Simulation summary

Q: What does AM05 give for Pd substituting for Li (3-fold site) in Li2HfWO6 in R3 (1 in 8) (remark: doubtful: it includes the strain energy of another functional's geometry)?
A: The substitution energy E_sub is 5.5 eV.

Q: What does r²SCAN give for a sheet of Sn2GeSe6 in P-31m (2 layers)?
A: The CBM depth below vacuum is 5.5 eV.

Q: What does PBE0@PBE give for the (110) surface plane of silicon diselenide (SiSe2) in I-42d (film thickness 6.0 Å)?
A: The calculated E_gap is 3.5 eV.
As measured, bulk SiSe2 (phase not stated) has a band gap of 2.4 eV.

Q: What does HSE06@PBE give for the (11-20) surface of NaBiTe2 in R-3m (4.5 Å film)?
A: The valence band maximum below the vacuum level is 5.2 eV.

Task: estimate the PBE+D3 result for silver gallium bromide (AgGaBr4) in C2/m.
Answer: m_h* (harmonic average over directions) 1.056 mₑ

Task: estimate the PET-MAD-S 1.6+D3(BJ) (machine-learned potential) result for ordered CdTe0.75Se0.25 in P-43m.
Answer: E_mix (ref. CdTe and CdSe, both F-43m) 9.319 meV per atom

Q: What does HSE06@PBE give for the ordered Sn0.5Ge0.5Te(010) surface in Cm (film thickness 4.3 Å)?
A: The calculated lowest direct bandgap is 0.991 eV.

Q: What does r²SCAN+D3(BJ)-ATM give for the (010) surface of InGaN2 in Cm (8.4 Å film)?
A: The CBM depth below vacuum is 4.6 eV.

Task: estimate the PBEsol result for the Ge2Sc2Se2Te3(010) surface in Cm (film thickness 11.4 Å).
Answer: average distance from each atom to its closest neighbor 2.677 angstrom, slab thickness between the outermost nuclei 9.285 angstrom and min. internuclear distance 2.573 angstrom

Q: What does PBEsol give for neutral Te on the Ag site (Te_Ag) in silver aluminum telluride (AgAlTe2) in R-3m (28-atom supercell)?
A: The D(E) averaged from about 0.4 eV below to about 0.4 eV above E_F is 0.322 states/eV per atom.

Q: What does PBE give for KLaSn2O6 in Amm2?
A: The lattice parameter a is 8.266 angstrom, the b is 5.795 angstrom, the c is 5.796 angstrom, the theoretical density is 6.118 g/cc, the average distance from each atom to its closest neighbor is 2.209 angstrom and the mean nearest-neighbour (NN) distance of potassium for a coordination number of 12 is 3.044 angstrom.

Task: estimate the PBE result for the (110) surface plane of PdNiAu2 intermetallic in P4/mmm (film thickness 4.1 Å).
Answer: D(E) averaged from about 0.2 eV below to about 0.2 eV above E_F 1.308 states/eV per atom, near-E_F spin polarization -69.29 % and maximum local spin moment 0.756 Bohr magnetons

Task: estimate the LDA result for NaSbN2 in I-42d.
Answer: average volume per atom 15 Å3/atom

Q: What does PBEsol give for the neutral Te self-interstitial (Te_i) in Ge3SSeTe in Cm (referenced to the elemental phases, 24 atoms per supercell, biaxial ε_∥ = -1.5% in (11-20)) (remark: doubtful: it includes the strain energy of another functional's geometry)?
A: The E_f is 1.6 eV.

Q: What does PBE+D3(BJ) give for beta-zirconium nitride chloride?
A: The lattice parameter a is 3.602 angstrom, the c is 27.53 angstrom, the theoretical density is 4.533 g/cc, the average distance from each atom to its closest neighbor is 2.335 angstrom and the average spacing between adjacent layers is 9.176 angstrom.
Measurements on it find a = 3.605, c = 27.672 Å (single crystal, single-crystal X-ray diffraction).

Task: estimate the PBE result for a neutral Ga vacancy in B2 NiGa in Pm-3m (32-atom cell).
Answer: average outward relaxation of the first-neighbor shell around the defect 0.027 angstrom and largest host-atom relaxation distance 0.083 angstrom